Computed values

| Formula | Space group | Case | Theory | Cell volume per atom [Å³/atom] | lab value |
|---|---|---|---|---|---|
| PtMn8 | I4/mmm | - | GGA-PBEsol | 10.9 | - |
| Pb4CdS2Se3 | R3m | at 8 GPa | r²SCAN | 24.1 | - |
| AgZnTaO4 | I-4 | - | HSE06 | 17.0 | - |
| Mg3HgZnS5 | R3m | - | SevenNet-0 (machine-learned potential) | 23.3 | - |
| CoPSiO | Pmc21 | - | PET-OMat-S (machine-learned potential) | 15.5 | - |
| scheelite SrWO4 | I41/a | -2.4% biaxial strain in the (110) plane | GGA-PBEsol | 14.0 | - |
| C6H18N8O6S2 | P-1 | - | SevenNet-0+D3(BJ) (machine-learned potential) | 9.2 | volume 9.19 Å³/atom (100 K, diffraction) |
| Cu2GaAlS4 | I-4 | ε_[110] = +1.5%, uniaxial | GGA-PBEsol | 18.3 | - |
| C7H6ClNO4S | P-1 | ε_[001] = -0.5%, uniaxial | r2SCAN+D3(BJ) | 10.8 | unstrained C7H6ClNO4S (P-1): volume 11.39 Å³/atom (298 K, diffraction) |
| Ag3AuCd2Ge2S4Se4 | C2 | - | r²SCAN | 24.8 | - |
| Sr2Pd2Ag | Immm | - | HSE06 | 25.0 | - |
| MgHgGe2P4 | I-4 | ε_[001] = -1.2%, uniaxial | TM | 21.8 | - |